Q: What does PBE+D3(BJ) give for HAlO$_2$ (Pmmn) (remark: without LO-TO splitting)?
A: The ω$_{max}$(Γ) is 3752 cm⁻¹.
When HAlO2 (boehmite, orthorhombic, Cmc21) is measured, the highest zone-centre phonon is 3290 cm⁻¹ (powder, 300 K, FTIR).